Within PET-MAD-S 1.6 (machine-learned potential), Cu2SrSiSe2Te2 (C2) is found to have an average volume per atom of 26 Å³/atom. InScS2 (R-3m) was studied in r²SCAN0, where its theoretical E_gap equals 1.6 eV. OsSi4P4 (P1) was studied in PBE0+SOC, where its theoretical E_gap equals 2.6 eV. AlGa3P2Sb2 (Pmm2) was studied in DFT-LDA, where its modulus of rigidity (Hill average) equals 41.51 GPa, its VRH Young's modulus equals 103.9 GPa, its VRH Poisson's ratio equals 0.251, its theoretical Vickers hardness (H_v, empirical model) equals 6.268 GPa and its polycrystalline longitudinal elastic wave velocity v_l equals 5.121 km/s. Within HSE06 hybrid DFT, Al3P2As (Imm2) is found to have a theoretical minimum direct band gap of 2.311 eV. Within r2SCAN meta-GGA, InScN2 (R3m) (uniaxial strain ∥ [0001]: +0.75%) is found to have an average volume per atom of 15 Å³/atom. Within DFT-LDA, K4Se3S (P3m1) (remark: doubtful: it includes the strain energy of another functional's geometry) is found to have a ΔE_mix vs. P63/mmc KS and P63/mmc KSe of 6.222 meV atom⁻¹. Within PET-MAD-S 1.6 (machine-learned potential), Cu2SrS2 (I4/mmm) is found to have an average volume per atom of 18 Å³/atom. Within GFN1-xTB (tight binding), GeBi2SeTe3 (R3m) (ε_biax = +2.4% in the (11-20) plane) is found to have a strain energy E_s of 8.209 meV atom⁻¹ and a ⟨σ_∥⟩ (tension positive) of 1.910 GPa. Within DFT (PBEsol), Y3ZnN (Pmmm) is found to have a B_0 of 70 GPa. KSe (P63/mmc) (on the lattice of KTe) was studied in MS2, where its theoretical E_gap equals 1.5 eV. VNa3O4 (P-43m) was studied in DFT (PBEsol), where its total (electronic + ionic) dielectric constant equals 5. BeCd4Se2Te3 (Imm2) was studied in HSE06 hybrid DFT, where its theoretical minimum direct band gap equals 1.489 eV. CaMgSi2Al (I-4m2) was studied in MACE-MPA-0 (machine-learned potential), where its elastic constant C44 equals 16.24 GPa, its VRH Poisson's ratio equals 0.324, its polycrystalline longitudinal elastic wave velocity v_l equals 6.045 km/s, its transverse acoustic velocity v_T in polycrystalline form equals 3.085 km/s and its Debye temperature from elastic constants equals 378.9 K. SnBa2F8 (C2/m) was studied in r2SCAN meta-GGA, where its total (electronic + ionic) dielectric constant equals 6. GaMo2C (P-6m2) was studied in DFT (PBEsol), where its elastic constant C13 equals 137.5 GPa, its elastic constant C33 equals 428.9 GPa, its elastic constant C44 equals 177.6 GPa, its unscreened plasma energy averaged over polarisation directions equals 4.504 eV, its Drude ħω_p (ab-plane component) equals 5.054 eV and its unscreened plasma frequency along c equals 3.124 eV. Within TASK, FeB-type HfSi (ε_biax = +1.5% in the (100) plane) is found to have a theoretical E_gap of 0.0 eV. Within HSE06 hybrid DFT, Sc2Co3Pt (R-3m) is found to have a net spin moment of 0.6 μB/atom. Within DFT (PBEsol), Ga5P4As (I-4m2) (remark: doubtful) is found to have an electron band mass of 0.28 m0. HfO2 (P4_2/nmc) was studied in DFT (PBEsol), where its average volume per atom equals 11 Å³/atom. Experiment gives HfO2 (P21/c) a volume of 11.53 Å³/atom (diffraction). Within SOGGA11, AuIn2 (Fm-3m) (-0.75% uniaxial strain along [110]) is found to have an average volume per atom of 24 Å³/atom. Measurements on unstrained AuIn2 (Fm-3m) find a volume of 22.91 Å³/atom (diffraction). InEr3N (Pm-3m) was studied in r2SCAN meta-GGA, where its frequency of the lowest Γ-point optical mode (negative values denote imaginary frequencies) equals 97.47 1/cm. BiInCdTe (R3m) was studied in DFT (PBEsol), where its elastic constant C44 equals 12.63 GPa, its VRH Poisson's ratio equals 0.330, its polycrystalline longitudinal elastic wave velocity v_l equals 2.962 km/s, its transverse acoustic velocity v_T in polycrystalline form equals 1.492 km/s and its Debye temperature from elastic constants equals 150.7 K. Within HSE12s, Zr2CuAl (I4/mmm) is found to have a D(E) averaged from about 0.2 eV below to about 0.2 eV above E_F of 0.484 states/eV per atom and a ⟨v_F⟩ of 3.906 10⁵ m/s. Within r2SCAN meta-GGA, Ru3CoY2P4 (C222) is found to have a theoretical E_gap of 0.0 eV. Within MACE-MPA-0 (machine-learned potential), CsHO (Cmc2_1) (ε_biax = -1.5% in the (001) plane) is found to have a strain energy E_s of 0.418 meV atom⁻¹ and a ⟨σ_∥⟩ (tension positive) of -0.197 GPa. Within evGW0@r²SCAN, AuBO2 (Cc) (in the AgBO2 lattice) is found to have a theoretical E_gap of 2.2 eV. Within PET-OMAD-S (machine-learned potential), InAl2SbAs2 (Immm) (remark: without LO-TO splitting) is found to have a maximum zone-center phonon frequency (no LO-TO splitting) of 250 1/cm. Within M11-L, AlSBr (C2/m) (in the AlSCl lattice) is found to have a theoretical minimum direct band gap of 3.804 eV. Within HISS, Au2CuLa4Ge (Pmm2) is found to have a theoretical E_gap of 0.0 eV. Within rVV10, Sn3TiSe8 (P2/m) is found to have a ΔE_f of -0.5 eV per atom. Within HSE06 hybrid DFT, TlCs2Cl5 (I4mm) is found to have an electron band mass of 0.67 m0.